DFT results

- hexagonal trimanganese carbide (Mn3C) (space group P6322), double counting: fixed, bands: r2scan, kelvin: 600: r²SCAN+DMFT at 600 K with a fixed double counting, paramagnetic DMFT-calculated electronic gap of the paramagnet 0.0 eV, DMFT persistent local moment 2.24 Bohr magnetons, instantaneous local moment from dynamical mean-field theory 2.87 Bohr magnetons
- monoclinic Y2ZnRuO6 (space group P21/m): r²SCAN mean atomic volume 12.4 Å³/atom
- rhombohedral La2FeAlO6 (space group R-3): r²SCAN+U largest atomic magnetic moment 4.00 Bohr magnetons, saturation magnetization 0.00 T, energy of the lowest non-ferromagnetic order relative to the ferromagnetic state -12 meV per magnetic atom
- hexagonal Ge3MoN4 (space group P-6m2): r²SCAN magnetic moment 0.00 Bohr magnetons per atom
- Tl2Nb2O7 (space group Fd-3m): r²SCAN theoretical density 7.82 g/cc, E_compound − E_competing phases 52 meV per atom, cohesive energy per atom 5.48 eV per atom, density of states at the Fermi level 0.04 per eV per atom
- monoclinic GeSiS (space group C2/c): r²SCAN+rVV10 theoretical density 3.29 g/cc, E_compound − E_competing phases 55 meV per atom, cohesive energy per atom 4.31 eV per atom
- GaTiN2 (space group R3m): r²SCAN mean atomic volume 10.4 Å³/atom
- triclinic Mn7Fe16O32 (space group P-1): r²SCAN+U magnetic moment 0.96 Bohr magnetons per atom
- monoclinic ZnSc2CrO6 (space group P21/c): r²SCAN+U magnetic moment 0.00 Bohr magnetons per atom
- orthorhombic CuBS2 (space group C222): r²SCAN E_f -0.41 eV per atom
- YFe3 (space group R-3m): r²SCAN largest atomic magnetic moment 2.69 Bohr magnetons, saturation magnetization 1.20 T, absolute value of the spin polarization at EF 47 %, energy of the lowest non-ferromagnetic order relative to the ferromagnetic state 95 meV per magnetic atom [lab value: ordered moment = 1.77 μB (polycrystal, for Fe, 2 K, mean over Fe sites), saturation moment per atom = 1.33 μB (2 K, SQUID magnetometry)]
- triclinic CuVF4 (space group P1): r²SCAN+U absolute value of the spin polarization at EF 82 %, energy of the lowest non-ferromagnetic order relative to the ferromagnetic state -5 meV per magnetic atom
- tetragonal ordered Ga0.8Al0.2As (space group I-4): AMSET (on r²SCAN's bands) μn in the cell 4366.4 cm² V⁻¹ s⁻¹, hole mobility (μh) of the cell's absorber 289.6 cm² V⁻¹ s⁻¹
- orthorhombic LaHfNbO5 (space group Pbca): r²SCAN magnetic moment 0.00 Bohr magnetons per atom
- tetragonal CoPdSb (space group P4/nmm): r²SCAN magnetic moment 0.00 Bohr magnetons per atom
- orthorhombic ZnCrN2 (space group Pna21): r²SCAN E_f -0.41 eV per atom
- MoBr3 (space group P-62m): r²SCAN+rVV10 mean atomic volume 28.7 Å³/atom [lab value: MoBr3 (Pmmn): volume = 28.70 Å³/atom (298 K, diffraction)]
- monoclinic Ag2Zn2SiO5 (space group P21): r²SCAN mean atomic volume 12.7 Å³/atom
- orthorhombic MgSnSb2 (space group Pna21): HSE06 theoretical direct band gap 1.09 eV, theoretical energy gap including spin-orbit interaction 0.86 eV
- NbMnBe2 (space group R-3m), double counting: fixed, bands: r2scan, kelvin: 600: r²SCAN+DMFT at 600 K with a fixed double counting minimum of the magnetic-ion character at the VBM and at the CBM (DMFT, 0 if gapless or if the gap is set by a wide band) 0.00 %
- tetragonal Fe6Pd (space group P4/nmm): r²SCAN (remark: the magnetic order is undecided) largest atomic magnetic moment 3.15 Bohr magnetons, saturation magnetization 0.00 T, absolute value of the spin polarization at EF 0.00 %, energy of the lowest non-ferromagnetic order relative to the ferromagnetic state -1 meV per magnetic atom
- cubic Y8CoPd7Sb8 (100) (space group F-43m), no spin: r²SCAN+rVV10 surface formation energy 1.30 J/m2
- monoclinic BiZn2RhO5 (space group Cm): r²SCAN+rVV10 E_f -1.35 eV per atom
- KGaSiO4 (space group P31c): HSE06 theoretical bandgap 5.85 eV
- orthorhombic WSeF2 (space group Pccn): r²SCAN+U+rVV10 mean atomic volume 16.9 Å³/atom
- orthorhombic niobium oxyphosphate (NbO(PO4)) (space group Pnma): HSE06 theoretical bandgap 4.85 eV
- MgCoN (space group P42/mmc): PBEsol bulk modulus 128 GPa
- rhombohedral molybdenum(III) oxide (Mo2O3) (space group R-3c), transition: Néel: HSE06 fit to orders mean-field T_N from exchange constants fitted to magnetic orderings in HSE06 1785 K, Curie-Weiss temperature from HSE06 energy mapping -2150 K, magnon bandwidth from HSE06 energy mapping 299 meV, magnon velocity from HSE06 energy mapping 84.3 km/s
- orthorhombic La2WO5(O2) (space group Pbca): r²SCAN+rVV10 magnetic moment 0.00 Bohr magnetons per atom
- orthorhombic Mg2NbN3 (space group Cmcm): r²SCAN theoretical density 4.86 g/cc, E_compound − E_competing phases 175 meV per atom, cohesive energy per atom 5.10 eV per atom
- trigonal La2MnAlSi2 (space group P-3m1): r²SCAN theoretical density 4.94 g/cc, E_compound − E_competing phases 67 meV per atom, cohesive energy per atom 4.62 eV per atom, density of states at the Fermi level 0.39 per eV per atom
- tetragonal Zr6AlGe (space group P42): r²SCAN (remark: the magnetic order is undecided) largest atomic magnetic moment 0.18 Bohr magnetons, saturation magnetization 0.00 T, absolute value of the spin polarization at EF 0.00 %, energy of the lowest non-ferromagnetic order relative to the ferromagnetic state -1 meV per magnetic atom